{"compound": "MgFe3P2", "space_group": "C2/m", "method": "a learned potential, on a structure that the potential relaxed and DFT didn't", "volume of the MLFF-optimized structure without DFT optimization [Å³/atom]": 12.72, "MLIP formation energy (MLIP-relaxed structure, no DFT relaxation) [eV atom⁻¹]": -0.399, "MLIP energy above competing phases (MLIP-relaxed structure, no DFT relaxation) [meV atom⁻¹]": 108}
{"compound": "Ga2RuO6", "space_group": "P21/c, no. 14", "method": "r2SCAN", "heat of formation [eV atom⁻¹]": -1.5}
{"compound": "LaCu3O2(CO3)", "space_group": "R3m, no. 160", "method": "r2SCAN+rVV10", "calculated smallest valence-to-conduction band separation at the same k-point [eV]": 2.07}
{"compound": "fluorite-type SnO2", "space_group": "Fm-3m", "method": "r2SCAN+rVV10", "net spin moment [μB/atom]": 0.0}
{"compound": "SrTiO2", "space_group": "R-3m, no. 166", "method": "r2SCAN+U", "maximum on-site magnetic moment [μ_B]": 1.25, "μ_0M_s [T]": 0.00, "energy gain of the FM state over the most stable alternative spin configuration [meV per magnetic atom]": -121}
{"compound": "FeNiSi", "space_group": "F-43m, no. 216", "method": "r2SCAN", "calculated E_gap [eV]": 0.0}
{"compound": "Nb7C2", "space_group": "Pmn21, no. 31", "method": "r2SCAN", "theoretical density [g/cm3]": 8.06, "formation energy with respect to competing phases [meV atom⁻¹]": 29, "cohesive energy (E_coh) [eV atom⁻¹]": 7.06, "electronic DOS g(E_F) [per eV per atom]": 0.63}
{"compound": "Mg2SnMoSe6", "space_group": "P1", "method": "r2SCAN+rVV10", "net spin moment [μB/atom]": 0.0}
{"compound": "Fe3GeH", "space_group": "Pm-3m, no. 221", "method": "r2SCAN", "heat of formation [eV atom⁻¹]": 0.0}
{"compound": "GaAl3N4", "space_group": "Pm", "method": "HSE06", "net spin moment [μB/atom]": 0.0}
{"compound": "MnAuSn", "space_group": "F-43m", "method": "r2SCAN", "maximum on-site magnetic moment [μ_B]": 4.25, "μ_0M_s [T]": 0.77, "magnitude of the spin polarisation of the Fermi-level density of states [%]": 25, "energy gain of the FM state over the most stable alternative spin configuration [meV per magnetic atom]": 114, "observed": "ordered moment = 3.8 μB (for Mn), saturation moment per atom = 1.267 μB (saturation magnetisation)"}
{"compound": "TlPd2TiO5", "space_group": "Imma", "method": "r2SCAN", "heat of formation [eV atom⁻¹]": -1.5}
{"compound": "NaNbO3", "space_group": "I4/m, no. 87", "method": "DD-r2SCANH with spin-orbit coupling", "offset of the lowest direct gap above the band gap computed with DD-r²SCANH [eV]": 0.03}
{"compound": "NbPt3Si", "space_group": "C2/m, no. 12", "method": "r2SCAN", "net spin moment [μB/atom]": 0.0}
{"compound": "CrGa", "space_group": "R-3m, no. 166", "method": "r2SCAN", "theoretical density [g/cm3]": 6.76, "formation energy with respect to competing phases [meV atom⁻¹]": 108, "cohesive energy (E_coh) [eV atom⁻¹]": 3.18, "electronic DOS g(E_F) [per eV per atom]": 0.34}
{"compound": "CuCoB2O5", "space_group": "P21/c, no. 14", "method": "r2SCAN+U", "heat of formation [eV atom⁻¹]": -1.9}